DFT results

formula	space group	system	functional	remark	result	measured
C<sub>22</sub>H<sub>24</sub>O<sub>4</sub>	P-1, No. 2	-	r²SCAN+rVV10	doubtful: the cell isn't fully relaxed	hole mass (harmonic mean over directions) 6.815 m_e	-
cupric oxide (CuO)	Cmce, No. 64	uniaxially strained by +0.5% along [100]	r2SCAN	-	volume 10.3 Å³/atom	unstrained CuO (C2/c): volume 10.13 Å³/atom (diffraction)
HgTl<sub>2</sub>PbBr<sub>4</sub>	C2/m, No. 12	(100) in-plane biaxial strain of -0.5%	PBEsol	-	hole mass (harmonic mean over directions) 0.436 m_e; energy relative to the unstrained cell 0.146 meV/atom; mean in-plane stress, positive in tension -0.125 GPa	-
PdAg	P2<sub>1</sub>/m, No. 11	-	PBEsol	-	bulk modulus 156 GPa	-
BaCr<sub>2</sub>O<sub>5</sub>	Pmmn, No. 59	uniaxially strained by +3% along [001]	HSE06	-	longest distance from O to its first shell of neighbours 1.996 Å; mean transverse strain -0.681 %	-
ordered PdSe<sub>0.5</sub>S<sub>1.5</sub>	P2<sub>1</sub>, No. 4	-	OFR2	-	calculated band gap 0.00 eV	-
Ba<sub>3</sub>W<sub>2</sub>O<sub>9</sub>	R-3m, No. 166	-	GW (G0W0@r²SCAN)	-	calculated band gap 4.39 eV	-
C<sub>22</sub>H<sub>24</sub>S<sub>2</sub>	P-1, No. 2	under 1.5 GPa	HSE06+D3	-	calculated band gap 3.37 eV	-
CdAg<sub>3</sub>	Pm-3m, No. 221	-	PBEsol	-	volume 17.4 Å³/atom	-
MgInAlTe<sub>4</sub>	I-4, No. 82	-	LDA	-	hole mass (harmonic mean over directions) 0.257 m_e; shear modulus (Hill average) 16.66 GPa; Young's modulus (Hill average) 42.86 GPa; elastic constant C11 46.04 GPa; elastic constant C12 26.51 GPa	-
MnAuCoGe	F-43m	-	r2SCAN	-	density 10.63 g/cm³; mean distance to the nearest neighbour 2.689 Å; lattice constant a 6.210 Å; mean distance from the Au site to its 8 nearest neighbours 2.689 Å	-
ordered Ti<sub>2</sub>MnRh<sub>2</sub>AuAl<sub>1.5</sub>Ga<sub>0.5</sub>	Fmm2, No. 42	uniaxially strained by -3% along [010]	r2SCAN	doubtful	energy relative to the unstrained cell 7.921 meV/atom	-